Calculations on Mg₂SSe in R-3m with revPBE0 yield a calculated band gap of 3.71 eV.
With r²SCAN, we obtain for Ti3In in Pm-3m a calculated band gap of 0.00 eV.
With optB86b-vdW, we obtain for Ti2O in Pnnm (on the lattice of Zr2O) a calculated band gap of 0.00 eV.
With MGGAC, we obtain for 1T-stannic sulfide (under uniaxial strain of -0.8% in the [11-20] direction) a calculated band gap of 2.30 eV. As measured, unstrained SnS2 (hexagonal, P-3m1) has a band gap of 2.3 eV.
Calculations on the tin lead gold iodide SnPbAuI₇ in P1 with HSE06 yield a calculated band gap of 1.38 eV.
Calculations on the barium copper oxide BaCu₃O₄ in Cmmm (under uniaxial strain of +4.5% in the [001] direction) with sX-LDA (remark: doubtful) yield a calculated band gap of 2.85 eV.
With GW (G0W0 from PBE), we obtain for LiMgN in F-43m a calculated band gap of 3.59 eV. In the lab, LiMgN (alloy, Fm-3m) shows a band gap of 3.2 eV (photoacoustic spectroscopy).
Calculations on hafnon (hafnium(IV) silicate) (under uniaxial strain of -3% in the [110] direction) with TASK yield a calculated band gap of 6.79 eV. Experimentally, unstrained HfSiO4 (amorphous) has a band gap of 6.0 eV.
Calculations on Cd5Hg3S8 in P3m1 with PBEsol+SOC yield a calculated band gap of 0.18 eV.
Calculations on zinc telluride (ZnTe) in P6₃/mmc with HSE12s yield a calculated band gap of 0.00 eV. As measured, ZnTe (sphalerite, F-43m) has a band gap of 2.2 eV.
Calculations on MgCd₄Se₃S₂ in C2 with GW (G0W0 from PBEsol) yield a calculated band gap of 1.84 eV.
Calculations on YInSc2Ga2N6 in Cm with HSE06 yield a calculated band gap of 2.71 eV.